Simulation summary

L12 Pd3Au in Pm-3m by revPBE => volume 16.3 Å^3/atom
InSb-I by DFT-LDA => volume 33.7 Å^3/atom; vs measured: volume = 34.12 Å³/atom (diffraction)
CaBe2As2 in P-3m1, under uniaxial strain of +1% in the [0001] direction by r2SCAN meta-GGA => volume 17.8 Å^3/atom
Sc4Mn7Al in P-3m1, under uniaxial strain of -2% in the [11-20] direction by DFT (PBEsol) => volume 13.7 Å^3/atom
wurtzite AlP in P63mc by DFT (PBEsol) => volume 20.5 Å^3/atom
BaAl2ZrO6 in P4/mmm by rigid-ion Morse (force field) => volume 10.6 Å^3/atom
InBNSb in P3m1 by DFT (PBEsol) => volume 17.1 Å^3/atom
FeCo2S4 in Fd-3m by MACE-MPA-0 (machine-learned potential) => volume 14.3 Å^3/atom
Ti3Al5 in Pmmm, biaxially strained by +1.5% in the (001) plane by r2SCAN meta-GGA => volume 16.1 Å^3/atom
CeO2 in P42/mnm by MACE-MPA-0 (machine-learned potential) => volume 16.0 Å^3/atom; vs measured: CeO2 (Fm-3m): volume = 13.20 Å³/atom (diffraction)
CdSn3S4 in P4mm by DFT-LDA => volume 23.0 Å^3/atom
3C-SiC in F-43m, -3% biaxial strain in the (001) plane by MACE-MPA-0+D3(BJ) (machine-learned potential) => volume 10.0 Å^3/atom; vs measured: unstrained SiC (F-43m): volume = 10.35 Å³/atom (diffraction)